Q: What does PBEsol give for the (11-20) surface of AgIn (P3m1) (6.2 Å film) (remark: doubtful)?
A: The near-Fermi-level density of states (DOS, window half-width ≈ 0.2 eV) is 0.287 states/eV per atom.

Task: estimate the r2SCAN+SOC result for a (101̄0)-oriented surface of TaN (P6₃/mmc, #194) (10.2 Å thin film).
Answer: near-Fermi-level density of states (DOS, window half-width ≈ 0.2 eV) 0.363 states/eV per atom

Task: estimate the PBEsol+U result for GdYGe2 (Amm2).
Answer: near-Fermi-level density of states (DOS, window half-width ≈ 0.2 eV) 0.521 states/eV per atom, Fermi-surface average of v_F 4.462 10⁵ m/s, near-E_F spin polarization -3.05 % and largest local magnetic moment (spin contribution) 6.943 μ_B

Q: What does PBE give for the (100) surface of BaAg2As2 (I4/mmm) (9.0 Å film)?
A: The near-Fermi-level density of states (DOS, window half-width ≈ 0.2 eV) is 0.219 states/eV per atom.

Task: estimate the PBE+D3(BJ) result for ZrMoS4 (Cm).
Answer: near-Fermi-level density of states (DOS, window half-width ≈ 0.2 eV) 0.558 states/eV per atom

Task: estimate the PBE+D3 result for ZnSnN₂ (P6̄m2, #187) (remark: doubtful).
Answer: near-Fermi-level density of states (DOS, window half-width ≈ 0.2 eV) 0.102 states/eV per atom

Q: What does PBEsol give for a (110) slab of MgZnO₂ (roughly 8 Å in thickness, a {100} face of the cubic parent, outermost zinc substituted with iron)?
A: The near-Fermi-level density of states (DOS, window half-width ≈ 0.2 eV) is 0.420 states/eV per atom, the near-E_F spin polarization is -85.59 % and the largest local magnetic moment (spin contribution) is 3.361 μ_B.

Q: What does PBEsol give for MoNbAs₂ (P3̄m1, #164)?
A: The near-Fermi-level density of states (DOS, window half-width ≈ 0.2 eV) is 0.450 states/eV per atom and the Fermi-surface average of v_F is 4.235 10⁵ m/s.

Task: estimate the PBEsol result for the (11-20) surface of PdZn (R-3m) (8.5 Å film).
Answer: near-Fermi-level density of states (DOS, window half-width ≈ 0.2 eV) 0.354 states/eV per atom

Q: What does WC give for a (112̄0)-oriented surface of Ru₂N (R3̄m, #166) (4.1 Å thin film)?
A: The near-Fermi-level density of states (DOS, window half-width ≈ 0.2 eV) is 1.075 states/eV per atom.

Task: estimate the PBEsol result for a (001)-oriented surface of TiTe₂ (Fd3̄m, #227) (10.8 Å thin film) (remark: doubtful).
Answer: near-Fermi-level density of states (DOS, window half-width ≈ 0.2 eV) 0.359 states/eV per atom

Task: estimate the SCC-DFTB (tight binding) result for a (0001)-oriented surface of 2H-Ag (7.0 Å thin film).
Answer: near-Fermi-level density of states (DOS, window half-width ≈ 0.2 eV) 0.380 states/eV per atom

Q: What does LDA (VWN) give for a (110) slab of IrAl (≈11-Å-thick layer)?
A: The near-Fermi-level density of states (DOS, window half-width ≈ 0.2 eV) is 0.326 states/eV per atom.

Task: estimate the r2SCAN result for a (110)-oriented surface of LiPd₂Sn (Fm3̄m, #225) (6.7 Å thin film) (remark: doubtful).
Answer: near-Fermi-level density of states (DOS, window half-width ≈ 0.2 eV) 0.460 states/eV per atom

Q: What does PBE give for the (11-20) surface of TaNbN2 (P-6m2) (8.9 Å film)?
A: The near-Fermi-level density of states (DOS, window half-width ≈ 0.2 eV) is 0.544 states/eV per atom.

Task: estimate the vdW-DF-C09 result for the (010) surface of GeSi2C2Sn (Cm) (5.1 Å film).
Answer: near-Fermi-level density of states (DOS, window half-width ≈ 0.2 eV) 0.401 states/eV per atom

Task: estimate the PBE result for the (100) surface of Ti2GeSi3 (C2) (6.4 Å film).
Answer: near-Fermi-level density of states (DOS, window half-width ≈ 0.2 eV) 0.659 states/eV per atom

Task: estimate the PBE result for a (001)-oriented surface of AlCu (Pmmn, #59) (10.3 Å thin film).
Answer: near-Fermi-level density of states (DOS, window half-width ≈ 0.2 eV) 0.357 states/eV per atom

Q: What does r2SCAN give for a (0001) film of TaSi2 (about 9 Å thick)?
A: The near-Fermi-level density of states (DOS, window half-width ≈ 0.2 eV) is 0.743 states/eV per atom.

Q: What does r2SCAN give for the (100) surface of W3Ge2Si4 (Fmm2) (6.9 Å film)?
A: The near-Fermi-level density of states (DOS, window half-width ≈ 0.2 eV) is 0.563 states/eV per atom.

Q: What does PBE give for a (010)-oriented surface of Zr₂CoP (P2₁/m, #11) (7.3 Å thin film)?
A: The near-Fermi-level density of states (DOS, window half-width ≈ 0.2 eV) is 0.896 states/eV per atom.

Q: What does PBE give for a (110) film of BN (about 9 Å thick, with In for the outermost B)?
A: The near-Fermi-level density of states (DOS, window half-width ≈ 0.2 eV) is 0.236 states/eV per atom.

Q: What does PBEsol give for a (001) slab of Cu (thickness ≈ 11 Å, Ni substituted for the outermost Cu) (remark: doubtful)?
A: The near-Fermi-level density of states (DOS, window half-width ≈ 0.2 eV) is 1.147 states/eV per atom.

Q: What does PBEsol give for MnCo2Ge (Fm-3m)?
A: The near-Fermi-level density of states (DOS, window half-width ≈ 0.2 eV) is 0.313 states/eV per atom, the Fermi-surface average of v_F is 5.140 10⁵ m/s, the near-E_F spin polarization is 96.85 % and the largest local magnetic moment (spin contribution) is 2.993 μ_B.
Measurements on MnCo2Ge (Fm-3m) find an ordered moment of 3.25 μB (for Mn, XMCD).

Task: estimate the PBE result for a (100)-oriented surface of VWN₂ (Imm2, #44) (8.5 Å thin film).
Answer: near-Fermi-level density of states (DOS, window half-width ≈ 0.2 eV) 0.438 states/eV per atom

Q: What does PBEsol give for a (100)-oriented surface of D022-TiGa₃ (5.7 Å thin film)?
A: The near-Fermi-level density of states (DOS, window half-width ≈ 0.2 eV) is 0.863 states/eV per atom.

Q: What does revPBE give for the (100) surface of WMoSi4 (C2/m) (7.8 Å film)?
A: The near-Fermi-level density of states (DOS, window half-width ≈ 0.2 eV) is 0.492 states/eV per atom.

Q: What does LDA give for MoReS₂Se₂ (Cm, #8)?
A: The near-Fermi-level density of states (DOS, window half-width ≈ 0.2 eV) is 0.409 states/eV per atom.

Task: estimate the LDA result for a (111)-oriented surface of fluorite-type CoSi₂ (Fm3̄m, #225) (6.1 Å thin film).
Answer: near-Fermi-level density of states (DOS, window half-width ≈ 0.2 eV) 0.557 states/eV per atom

Q: What does PBEsol give for the (110) surface of δ-TiH2 (Fm-3m) (10.8 Å film)?
A: The near-Fermi-level density of states (DOS, window half-width ≈ 0.2 eV) is 0.531 states/eV per atom.

Q: What does LDA give for a two-dimensional crystal of tetragonal FeTe (P4/nmm, #129) (2-layer)?
A: The near-Fermi-level density of states (DOS, window half-width ≈ 0.2 eV) is 0.799 states/eV per atom, the near-E_F spin polarization is -8.69 % and the largest local magnetic moment (spin contribution) is 1.881 μ_B.

Task: estimate the PBE+D3(BJ) result for a two-dimensional crystal of NbSnS₂Se₂ (Cm, #8) (1-layer-thick film).
Answer: near-Fermi-level density of states (DOS, window half-width ≈ 0.2 eV) 0.436 states/eV per atom